DFT results

[DFT-HSE06] rhombohedral CuInSn2O6 (R3) (remark: doubtful): theoretical smallest direct gap = 0.421 eV
[DFT-HSE06] monoclinic KAgCdS2 (P2/c): theoretical smallest direct gap = 3.413 eV [measured: KAgCdS2 (alloy, P-3m1): band gap 1.92 eV (diffuse reflectance)]
[vdW-DF-cx] orthorhombic Tl2PdF3Br (Amm2): theoretical smallest direct gap = 1.043 eV
[DD-RSH-CAM] rhombohedral As2S2Se (R3m), ε_biax = -1% in the (0001) plane: theoretical smallest direct gap = 1.146 eV
[DFT-PBEsol] Li4TeO5 (I4/m): theoretical smallest direct gap = 3.030 eV
[DFT (LDA)] monoclinic Li2Ge2Se3 (C2/m): theoretical smallest direct gap = 0.948 eV
[HSEsol] monoclinic Ca3MgMo4O16 (C2), under +4.5% shear between [001] and [010]: theoretical smallest direct gap = 4.310 eV
[DFT-HSE06] monoclinic SiS2 (P21/c), fixed GeS2 cell: theoretical smallest direct gap = 3.930 eV